Computed values

PBEsol run on trigonal Bi₂LaMgNi₂ (P3̄m1, no. 164) finished: atomic volume = 21.0 Å³ per atom
mBEEF run on cubic GaRh₇ (Fm3̄m, no. 225), +2.4% [001] uniaxial strain finished: electronic density of states near the Fermi level (within about 0.2 eV) = 0.968 states/eV per atom, energy relative to the unstrained structure = 6.331 meV per atom, axial stress under uniaxial loading (tensile positive) = 6.463 GPa
PBEsol run on trigonal AlAs₂Ga (P3m1, no. 156) finished: lattice parameter along the a axis = 4.001 Å, lattice parameter c = 6.585 Å, density = 4.485 g/cm3, mean nearest-neighbour distance = 2.454 Å
HSE06 run on monoclinic B₄Nb₃W (Cm, no. 8) (remark: without LO-TO splitting) finished: highest phonon wavenumber at q = 0 (without LO–TO splitting) = 653 cm⁻¹
rVV10 run on trigonal S₃Se₃VZr₂ (P3m1, no. 156) finished: frequency of the lowest Γ-point optical mode (negative values denote imaginary frequencies) = 24.91 cm⁻¹
DD-r²SCANH run on ScGaN2 (Cm), +2% uniaxial strain along [010], other dimensions held finished: calculated Eg = 3.21 eV
PET-OMat-S (machine-learned potential) run on trigonal F₆MoSr (P312, no. 149), -0.8% biaxial strain parallel to (112̄0) finished: atomic volume = 17.8 Å³ per atom
rev-vdW-DF2 run on β-gallium(II) sulfide (P6₃/mmc, no. 194), +1.5% [0001] uniaxial strain finished: atomic volume = 21.9 Å³ per atom [experiment: unstrained GaS (P63/mmc): volume 21.57 Å³/atom (diffraction)]
PBEsol run on orthorhombic BiTaO₄ (bismuth tantalate) (Pnc2, no. 30) finished: ε∞ (isotropic average) = 6.087, n∞ (orientational average) = 2.467
PBEsol run on Mg5Se2Te3 (I-4m2) finished: frequency of the lowest Γ-point optical mode (negative values denote imaginary frequencies) = 37.78 cm⁻¹, ε∞ (isotropic average) = 5.362, n∞ (orientational average) = 2.316, birefringence Δn (ne − no) = 0.004
PBEsol run on rhombohedral Cl₆GeNa₂Pb (R3, no. 146) finished: E_form = -1.34 eV/atom
PET-OMat-S+D3(BJ) (machine-learned potential) run on Mg2SnGeN4 (Pmn21) finished: bulk modulus = 138 GPa
PBEsol run on trigonal Ba₂F₆Zn (P3̄m1, no. 164), +1.5% axial strain along [0001] at fixed cross-section (remark: without LO-TO splitting) finished: highest phonon wavenumber at q = 0 (without LO–TO splitting) = 439 cm⁻¹
PET-MAD-S 1.6 (machine-learned potential) run on CsKZrF6 (P312), -1.5% biaxial strain in the (10-10) plane finished: energy relative to the unstrained structure = 0.483 meV per atom, mean in-plane stress (negative in compression) = -0.236 GPa
PBEsol run on monoclinic Ba₃Si₁₆Sr₅ (Pm, no. 6) finished: atomic volume = 26.0 Å³ per atom
PBEsol run on monoclinic Ag₂BaS₂SiTe₂ (C2, no. 5), (001) in-plane biaxial strain of +2.4%, no out-of-plane cell relaxation (remark: without LO-TO splitting) finished: highest phonon wavenumber at q = 0 (without LO–TO splitting) = 507 cm⁻¹